Computed values

Na2ScSbSe4 (space group P2/m) was studied in DFT-HSE06, where its calculated minimum direct band gap equals 1.859 eV.

In₂Al₄P₅Sb (space group P3m1, trigonal) (+0.5% biaxial strain parallel to (10-10)) was studied in N12-SX, where its calculated minimum direct band gap equals 1.424 eV.

Within B1WC, Ba₂BiNbO₆ (space group R3, rhombohedral) is found to have a calculated minimum direct band gap of 4.016 eV. In experiments on Ba2BiNbO6 (double perovskite, R-3), the smallest direct gap is 3.24 eV (film, UV-vis transmission and reflection).

Within rVV10, COS (space group R3m) is found to have a calculated minimum direct band gap of 4.597 eV.